First-principles data

* cubic MnFeCoSi (space group No. 216): r2SCAN+rVV10 crystal density 7.69 g/cm³, energy above the lowest-energy combination of other phases 62 meV/atom, crystal binding energy relative to isolated atoms 4.88 eV/atom, total density of states (TDOS) at E_F 0.30 per eV per atom
* mixed-valence perovskite CsAuI3: DFT-HSE06 calculated direct gap E_g^dir 0.80 eV, calculated band-gap energy (incl. SOC) 0.72 eV; vs measured: band gap 1.31 eV (mixed-valence double perovskite, direct), optical gap 1.31 eV (distorted perovskite, optical reflectivity)
* ThOs2Al (space group R-3m): DFT-PBEsol crystal density 14.83 g/cm³, total density of states (TDOS) at E_F 1.50 per eV per atom
* tetragonal SrCu2Si2 (space group No. 139): phonons alone in r2SCAN, at 300 K electron mean free path λ at 300 K (r2SCAN) 12.7 nm
* orthorhombic BPS4 (space group No. 23): r2SCAN+rVV10 volume 21.6 A^3/atom; vs measured: volume 22.15 Å³/atom (diffraction)
* triclinic BiAuO3 (space group No. 2): r2SCAN+D4 calculated E_g 1.33 eV
* tetragonal Ga4SbAsP2 (space group No. 82): DFT-HSE06 formation enthalpy -0.40 eV/atom
* fresnoite (Ba2TiSi2O8): DD-RSH-CAM with spin-orbit coupling calculated E_g 8.39 eV
* trigonal Bi2SeS2 (space group No. 164): DFT-r2SCAN volume 28.6 A^3/atom
* trigonal Mo2In9S4 (space group No. 164): r2SCAN+rVV10 volume 22.7 A^3/atom
* monoclinic TlSbSe2 (space group No. 11): r2SCAN+rVV10 crystal density 7.15 g/cm³, energy above the lowest-energy combination of other phases 7 meV/atom, crystal binding energy relative to isolated atoms 3.02 eV/atom
* rhombohedral Bi2InAlSe6 (space group No. 160): r2SCAN+rVV10 formation enthalpy -0.58 eV/atom
* tetragonal Cs3Rh3Cd8I2 (space group No. 123): a learned potential, which relaxed it where DFT didn't MLIP-relaxed volume 30.73 A^3/atom, MLFF formation energy at the MLFF-optimized geometry -0.479 eV/atom, MLIP E_hull (MLIP-relaxed structure) 108 meV/atom
* monoclinic Pb5Ta4O15 (space group No. 5): DFT-HSE06 calculated E_g 4.12 eV
* hexagonal MnP (space group No. 194): DFT-r2SCAN energy above the lowest-energy combination of other phases -53 meV/atom, total density of states (TDOS) at E_F 0.52 per eV per atom
* cubic Mg2PtZn (space group No. 225): r2SCAN+rVV10 flat-surface solar absorptance 22 %